First-principles data

| formula | space group | method | remark | result | lab value |
|---|---|---|---|---|---|
| CrPt2Ru | #123 | r2SCAN | - | magnitude of the spin contribution to the chromium magnetic moment in the presence of SOC 2.80 μ_B; magnitude of the spin contribution to the ruthenium magnetic moment in the presence of SOC 0.90 μ_B; net spin moment with SOC 1.65 μB per formula unit | - |
| La3Pd3Sb4 | I-43d | r2SCAN+rVV10 | - | elastic modulus c11 110 GPa; elastic modulus c12 63.1 GPa; elastic modulus c44 21.4 GPa | - |
| AcMg3Sb3 | #148 | r2SCAN+rVV10 | - | actinium 6d occupation number per atom 2.0; actinium 5f occupation number per atom 0.4; occupied Ac 5f band centre relative to the VBM -2.24 eV; antimony 5s occupation number per atom 1.7; occupied Sb 5s band centre relative to the VBM -8.69 eV; antimony 5p occupation number per atom 4.5 | - |
| Ba2In7Sn | #115 | r2SCAN | - | theoretical Eg (with SOC) 0.00 eV | - |
| FeIr3 | P63/mmc | r2SCAN | - | Fe 3d contribution to N(EF) in states per eV per Fe atom 0.43; Ir 5d contribution to N(EF) in states per eV per Ir atom 0.81 | - |
| C8H12FeK2N12 | R-3 | r2SCAN+rVV10 | - | bulk modulus 21 GPa | - |
| Pd3Pt3Y2 | #47 | r2SCAN | - | average Bader volume per Y atom 12.7 Å3; average Bader volume per Pd atom 17.3 Å3; average Bader volume per Pt atom 20.1 Å3 | - |
| C10H13NaO9 | #2 | HSE06 | - | theoretical Eg (direct) 6.71 eV; theoretical Eg (with SOC) 6.69 eV | - |
| Au3La3Si2 | #63 | r2SCAN | - | imaginary part of the dielectric constant due to interband transitions at 0.5 eV 39; imaginary part of the dielectric constant due to interband transitions at 0.75 eV 34; imaginary part of the dielectric constant due to interband transitions at 1 eV 31; imaginary part of the dielectric constant due to interband transitions at 1.25 eV 28; imaginary part of the dielectric constant due to interband transitions at 1.5 eV 24; imaginary part of the dielectric constant due to interband transitions at 2 eV 17 | - |
| YbGeF7 | P21 | r2SCAN | - | average volume per atom 13.0 Å3/atom | - |
| CrS8Ta4 | #194 | r2SCAN | metallic, and in good metals electrons carry most of the heat | Pugh's ratio B/G 1.25; longitudinal sound velocity vL 4.92 km/s; transverse sound velocity 3.06 km/s; average acoustic velocity 3.38 km/s; characteristic Debye temperature Θ 384 K; minimum lattice thermal conductivity κ_min 0.90 W/m·K | - |
| I6PbTl4 | #55 | r2SCAN+rVV10 | - | average volume per atom 38.9 Å3/atom | volume = 39.36 Å³/atom (diffraction) |